Simulation summary

Within DFT (PBEsol), AgNaO [I4/mmm] is found to have a calculated band gap E$_{g}$ of 1.30 eV. Within HSE06@PBE, SSe$_{3}$W$_{2}$ [P3m1] is found to have a calculated band gap E$_{g}$ of 1.22 eV. Within DFT-LDA, AlInLuO$_{6}$Sc [R3] is found to have a calculated band gap E$_{g}$ of 3.49 eV. Within DFT (PBEsol), FeMnNi$_{3}$Pd$_{3}$ [P-4m2] (+0.5% strain applied along the [110] axis) is found to have a calculated band gap E$_{g}$ of 0.00 eV. Within DFT-LDA, O$_{5}$VW [Pmn2$_{1}$] (+2.4% (001) biaxial strain, out-of-plane dimension fixed) is found to have a calculated band gap E$_{g}$ of 0.00 eV. HfMoN$_{4}$Nb$_{2}$ [Pmm2] (same cell size and shape as HfZrNb$_{2}$N$_{4}$) was studied in DFT (PBEsol), where its calculated band gap E$_{g}$ equals 0.00 eV. C$_{8}$HfSi$_{7}$ [P3m1] was studied in HSE06@PBE, where its calculated band gap E$_{g}$ equals 1.80 eV. Within vdW-DF-cx, O$_{3}$SnZn [R32] is found to have a calculated band gap E$_{g}$ of 1.22 eV. Experimentally, O3SnZn (phase not stated) has a band gap of 3.5 eV (1e+20 carriers per cm³). Sr-fresnoite (O$_{8}$Si$_{2}$Sr$_{2}$Ti) was studied in HSEsol, where its calculated band gap E$_{g}$ equals 5.83 eV. InNi$_{3}$ [Cmmm] (same cell size and shape as PdNi$_{3}$) was studied in PW91, where its calculated band gap E$_{g}$ equals 0.00 eV. Measurements on unstrained InNi3 (P63/mmc) find a band gap of 0 eV (a metal, no gap). Within r2SCAN+D3(BJ), Cl$_{2}$F$_{2}$Ti [Cmmm] (+0.5% (010) biaxial strain) is found to have a calculated band gap E$_{g}$ of 1.56 eV. AgCdMg$_{2}$ [Fm-3m] (under 8 GPa) was studied in WC, where its calculated band gap E$_{g}$ equals 0.00 eV. Al4PAs3 [P-43m] was studied in r2SCAN meta-GGA, where its calculated band gap E$_{g}$ equals 1.71 eV. A nanosheet of GaInSSe (ε = +2% along the shortest lattice translation, zero transverse strain) was studied in HSE03, where its calculated band gap E$_{g}$ equals 1.95 eV. Sb3Se2 [P-421m] was studied in DFT (PBEsol), where its calculated band gap E$_{g}$ equals 0.00 eV. Within MS2, AsLiO$_{2}$ [R-3m] (same cell size and shape as LiSbO$_{2}$) is found to have a calculated band gap E$_{g}$ of 0.56 eV.